Simulation summary

Vanadium incorporated on the lanthanum sublattice in fergusonite lanthanum niobate (1 in 4) was studied in RS-DDH (remark: doubtful), where its calculated widest gap near the Fermi level equals 3.862 eV. In the lab, LaNbO4 (C2/c) shows an optical gap of 4.35 eV (from a fit that allows for excitons, at an unstated temperature, by diffuse reflectance, on a powder).

Within HSE06, indium incorporated on the zinc sublattice in orthorhombic Hf2ZnCaN4 (No. 63) (1 in 4) is found to have a calculated widest gap near the Fermi level of 1.345 eV and a calculated gap between filled and empty levels of 0.000 eV.

Within PBEsol, oxygen incorporated on the hydrogen sublattice (12-fold site) in trigonal Ba2H3Br (No. 164) (8.33% O) (remark: doubtful: the moment doesn't fit the electron count, so bands are partly filled on this k-mesh) is found to have a calculated widest gap near the Fermi level of 2.220 eV and a calculated gap between filled and empty levels of 0.000 eV.

Chlorine incorporated on the nitrogen sublattice in wurtzite gallium(III) nitride (5.56% Cl) was studied in PBEsol, where its calculated widest gap near the Fermi level equals 1.482 eV and its calculated gap between filled and empty levels equals 0.000 eV. When undoped GaN (P63mc) is measured, the band gap is 3.42 eV (direct).

Within HSE06+D3(BJ), chlorine incorporated on the selenium sublattice (site 3 of 3) in trigonal Bi4Sb2Se3Te6 (No. 156) (1 in 9) is found to have a calculated widest gap near the Fermi level of 0.352 eV and a calculated gap between filled and empty levels of 0.000 eV.

GaAl3P3As (Cm) was studied in HSE06, where its calculated widest gap near the Fermi level equals 2.123 eV and its calculated gap between filled and empty levels equals 2.123 eV.

Within DSH, the neutral lithium interstitial in cubic cadmium peroxide (No. 205) (24-atom cell) is found to have a calculated widest gap near the Fermi level of 3.660 eV, a calculated gap between filled and empty levels of 3.660 eV, a net spin moment of the cell of 1 μB and a largest spin moment on one atom of 0.521 μB.

Within LDA, potassium incorporated on the cesium sublattice (site 2 of 2) in trigonal Cs3As2Cl9 (No. 164) (16.7% K) is found to have a calculated widest gap near the Fermi level of 2.536 eV and a calculated gap between filled and empty levels of 2.536 eV.

Within r2SCAN, PbTi3O7 (P21/m) is found to have a calculated widest gap near the Fermi level of 2.356 eV and a calculated gap between filled and empty levels of 2.356 eV.

Within HSE06, MgCN2 (R-3m) is found to have a calculated widest gap near the Fermi level of 5.090 eV and a calculated gap between filled and empty levels of 5.090 eV.

Arsenic incorporated on the oxygen sublattice (1-fold site) in alpha-vanadium(V) oxide (No. 59) (1 in 20) was studied in HSE06 (remark: doubtful), where its calculated widest gap near the Fermi level equals 0.958 eV. In experiments on undoped V2O5 (Pmmn), the optical gap is 2.31 eV (powder, diffuse reflectance).

The neutral hydrogen interstitial in monoclinic ordered CdS0.2Te0.8 (No. 8) (30-atom cell) was studied in PBEsol, where its calculated widest gap near the Fermi level equals 0.547 eV and its calculated gap between filled and empty levels equals 0.000 eV.